Computed values

compound  symmetry  experimental value  method  average volume per atom [A^3/atom]
Pa6C5H  C2/m  -  r²SCAN  15.9
Ba3Sc2AmO9  P-3m1  -  r²SCAN  14.8
ordered Ta0.25Nb0.75  Fm-3m  -  r²SCAN  18.0
Ba5SrIn3  P63/mcm  -  r²SCAN  42.4
CaGaGe  Pnma  CaGaGe (P63/mmc): volume 22.31 Å³/atom (diffraction)  r²SCAN  21.6
K3La2NdTe6  C2/m  -  r²SCAN+rVV10  37.9
Y3ScZn8  R3m  -  r²SCAN  18.3
NaAgZrS3  P21/m  -  r²SCAN  22.0
CaAg8  I4/mmm  -  r²SCAN  18.5
Ba5Ag2Au5  C2/m  -  r²SCAN  31.4
Pd3PtAg2  P21/m  -  r²SCAN  15.7
Zr2MnIn  Pmma  -  r²SCAN  20.7
Ba8Bi5Se  I-4  -  r²SCAN+rVV10  41.2
Sr2Ir3Sb4  Fmmm  -  r²SCAN  24.0
V6O11F  Pm  -  r²SCAN+U  10.0
LaBePuN3  P-1  -  r²SCAN  14.6
ScAu3  Pmmn  -  r²SCAN  17.9
K3PrAc2Se6  C2/m  -  r²SCAN+rVV10  33.0
La3Pt2Ga4  C2/m  -  r²SCAN  23.0
Na3Nd2TbSe6  C2/m  -  r²SCAN+rVV10  26.3
KPO3NH3  P21/c  -  r²SCAN  12.0
Zr3Pd4Si4  Immm  -  r²SCAN  16.1
Zr6Ni16Ga7  Fm-3m  -  r²SCAN  13.5
Bi2CuSnS5  Cmc21  -  r²SCAN  23.1
Ni3Cu  Pmmm  -  r²SCAN  10.7
TlPuHF6  P1  -  r²SCAN  16.7
Pb3MnCl8  C222  -  r²SCAN+U+rVV10  31.8
C32H34  P-1  volume 8.86 Å³/atom (293 K, diffraction)  r²SCAN+rVV10  8.2
TiO(SeO4)  Pnma  -  r²SCAN  14.9
Sr5SnSi2  I4/mcm  -  r²SCAN  34.1
Ca2Pd2As  Immm  -  r²SCAN  20.9
CaPt3As  I4mm  -  r²SCAN  18.4